Simulation summary

formula; symmetry; case; lab value; functional; remark; computed band gap [eV]
AgFeIr2; Fm-3m; -; -; SOGGA; -; 0.0
Bi2Ba; C2/m; -; -; BLYP; -; 0.0
PbZrO3; R-3; -; -; LDA; -; 2.9
Ti3Se5; C2/c; uniaxial strain ∥ [010]: +3.6%; -; TM; -; 0.0
niobium iron antimonide (NbFeSb); P63mc; lattice parameters set to HfFeSb values; unstrained NbFeSb (F-43m): band gap = 0.41 eV (room-temperature FTIR reflectance); PBEsol; -; 0.2
C5FeO5; C2/c; ε_biax = +2% in the (001) plane, all other strains zero; -; GW (G0W0 from r2SCAN); -; 6.4
FeB-type zirconium monosilicide; -; -; band gap = 0 eV (B27, metallic, no gap); PBEsol; -; 0.0
CuKSe; P63/mmc; -; -; HSE12; -; 1.7
CaFe2O4-type calcium gallate; -; -; -; evGW0@r2SCAN; -; 5.6
Co2Fe2Ni3; Cm; on the lattice of Co2Pd2Ni3; -; HISS; -; 0.0
HgCa2O2I2; C2/m; -; -; HSE06; -; 3.3
PdRu; P-3m1; -; -; HSE06; -; 0.0
W2TaS2Se4; P3m1; -; -; HSE06+D3(BJ); -; 0.0
NiCaSi2; P63/mmc; -; -; mTASK; -; 0.0
POI3; Pmn21; +1% uniaxial strain along [001]; -; DD-RSH-CAM; doubtful: the differences between the cells may be largely numerical noise or rounding; 4.4
HgRb2Cs2Sb2; R-3m; ε_biax = +2% in the (0001) plane, all other strains zero; -; RS-DDH; -; 1.5
XeF3; P21/c; -; -; r2SCAN-L; -; 3.4
Hg2MgS2Se; Cmc21; -; -; SOGGA11; -; 1.3
Ir3Se2Te4; C2/m; -; -; r²SCAN; -; 0.0
PbNiCl6; R-3; -; -; HSE06; -; 1.3
CoPt2Zn; P4mm; on the lattice of CoNi2Zn; -; PBEsol+DMFT; -; 0.0
Co2FeGe; P4/mmm; under biaxial strain of +1.6% in the (001) plane; -; PBEsol+DMFT; -; 0.0
Co8Ru; I4/mmm; -; -; HSE06; -; 0.0
Ga2RuTi6; P-62m; -; -; HSE06; -; 0.0